Calculated properties

LaPtIn (P-62m), (10-10) surface, 13.2 Å film
functional: GGA-PBEsol
surface energy per unit area: 1.23 J m-2

α-cristobalite-like CO2 (P41212), (001) surface, 4.2 Å film
functional: HSE06
CBM depth below vacuum: 3.16 eV

SiC3 (R3m, No. 160), (11-20) slab, 5.6 Å thick film
functional: PBE+rVV10L
valence band maximum below the vacuum level: 5.11 eV

ordered Mg0.125Cd0.375Zn0.5Se (P3m1, No. 156)
functional: GGA-PBE
ΔEf: -0.72 eV/atom

NaO (P31m, No. 157), nitrogen at the oxygen position (site 1 of 2), on 1 of 18 sublattice sites
functional: GGA-PBEsol
total spin magnetic moment of the cell: 1 μB
maximum site-projected spin moment: 0.328 μB

ordered CdTe0.5Se0.5 (P-4m2, No. 115)
functional: GGA-PBEsol
density: 5.750 g/cm³
mean nearest-neighbour (NN) spacing: 2.695 Å
Te–neighbour distance averaged over the 4 closest atoms: 2.788 Å
Se–neighbour distance averaged over the 4 closest atoms: 2.664 Å

ZrO2 (Pca21), S substituting for O (3-fold site), 1 in 16
functional: r2SCAN+D3(BJ)-ATM
theoretical largest spacing between adjacent energy levels near the Fermi level: 3.392 eV
theoretical HOMO-LUMO energy gap ΔEHL: 3.392 eV
observed: undoped ZrO2 (P21/c): band gap = 5.5 eV

epsilon-Au3In, neutral indium vacancy, supercell size: 32 atoms, chemical potential limit: Au-rich
functional: MACE-MPA-0 (machine-learned potential)
defect formation energy: 0.48 eV

ordered In0.125Ga0.25Al0.625N (P-42m, No. 111), tin at the aluminum position (site 2 of 2), on 1 of 10 sublattice sites
functional: r²SCAN
remark: doubtful: it includes the strain energy of another functional's geometry
substitution energy E_sub: 5.60 eV

Al6PAs3Sb2 (P1, No. 1), sulfur at the arsenic position (site 3 of 3), on 1 of 6 sublattice sites
functional: GGA-PBE
substitution energy E_sub: 0.26 eV

MgLi2In (I4/mmm, No. 139)
functional: GGA-PBE
mean density of states in a window of roughly ±0.4 eV centred on EF: 0.313 states/eV per atom

ScSbTe3 (P2/m, No. 10)
functional: MACE-MPA-0+D3(BJ) (machine-learned potential)
arithmetic mean of the Voigt and Reuss shear moduli: 17.74 GPa
Young's modulus (Voigt–Reuss–Hill average): 44.02 GPa
frequency of the highest optical mode at Γ in the computed cell: 209.8 cm-1